Simulation summary

Calculations on the chromium neptunium fluoride CrNpF6 (space group R-3) with DFT-HSE06 yield a computed electronic band gap of 2.52 eV.

With DFT-r2SCAN, we obtain for Ca2Ga2Sn intermetallic (space group Cmmm) a computed electronic band gap of 0.00 eV.

Calculations on La2CuSbS5 (space group Cmc21) with DFT-r2SCAN yield a computed electronic band gap of 0.77 eV. In experiments on La2CuSbS5 (Ima2), the band gap is 2.06 eV.

With DFT-HSE06, we obtain for Hf2TiPd2Cu2As4 (space group Pm) a computed electronic band gap of 0.00 eV.

With r²SCAN+rVV10, we obtain for YSb3Se6 (space group P21/m) a computed electronic band gap of 0.69 eV.

Calculations on the cesium lanthanum yttrium oxide Cs3La2YO6 (space group C2/m) with DFT-HSE06 yield a computed electronic band gap of 3.95 eV.

Calculations on the manganese palladium ruthenium oxide MnPdRuO6 (space group C2/c) with DFT-HSE06 yield a computed electronic band gap of 1.53 eV.

With DFT-r2SCAN, we obtain for the yttrium molybdenum boride YMoB3 (space group P21/m) a computed electronic band gap of 0.00 eV.

Calculations on the lithium lead antimonide LiPbSb (space group P4/nmm) with DFT-HSE06 yield a computed electronic band gap of 0.50 eV.

Calculations on La2Au intermetallic (space group Pnma) with DFT-r2SCAN yield a computed electronic band gap of 0.00 eV.

Calculations on C3H4KN3OS3 (space group P-1) with DFT-HSE06 yield a computed electronic band gap of 3.15 eV.

Calculations on the sodium zinc aluminum telluride NaZn2AlTe4 (space group I-42m) with r²SCAN+rVV10 yield a computed electronic band gap of 1.74 eV.

With DFT-HSE06, we obtain for LaPI (space group C2/m) a computed electronic band gap of 1.60 eV.

With DFT-HSE06, we obtain for BaTcO4I (space group C2/m) a computed electronic band gap of 1.18 eV.

Calculations on the lithium protactinium fluoride LiPaF6 (space group R-3) with DFT-HSE06 yield a computed electronic band gap of 6.69 eV.

Calculations on Bi2MgO4 (space group C2/m) with GW (G0W0 from r²SCAN) yield a computed electronic band gap of 3.59 eV.

Calculations on the silver nickel vanadium sulfide AgNi2VS4 (space group P-42m) with DFT-r2SCAN yield a computed electronic band gap of 0.00 eV.

With DFT-HSE06, we obtain for BaSc2Sb2O (space group P4/mmm) a computed electronic band gap of 0.00 eV.

Calculations on the barium aluminum molybdenum oxide Ba2AlMoO6 (space group I4/mmm) with DFT-HSE06 yield a computed electronic band gap of 1.39 eV.

With DFT-r2SCAN, we obtain for Cu5Au4Zn2 intermetallic (space group P2/m) a computed electronic band gap of 0.00 eV.

With DFT-HSE06, we obtain for the scandium indium sulfide ScInS2 (space group R-3m) a computed electronic band gap of 0.83 eV.

With DFT-HSE06, we obtain for CuCr2O4H (space group P-6m2) a computed electronic band gap of 3.51 eV.

Calculations on Ba6Bi2PN (space group P21/c) with DFT-HSE06 yield a computed electronic band gap of 1.19 eV.

With r²SCAN+rVV10, we obtain for Na2PbGeCl6 (space group R3) a computed electronic band gap of 3.64 eV.